First-principles data

PET-OMat-S (machine-learned potential) run on θ-Al2O3 in C2/m finished: V/N = 10 Å3/atom; vs measured: volume = 9.37 Å³/atom (diffraction)
DFT-r2SCAN run on Sn2Cu3Ag3 in Pm, +1.6% biaxial strain in the (001) plane finished: calculated VBM–CBM gap = 0.0 eV
rev-vdW-DF2 run on WMo3Se2Te6 in Cm finished: harmonic mean of the directional hole effective masses = 1.989 m_0
DFT (LDA) run on PtSe in Fm-3m (remark: doubtful: it includes the strain energy of another functional's geometry) finished: energy relative to the P42/m phase = 189.2 meV/atom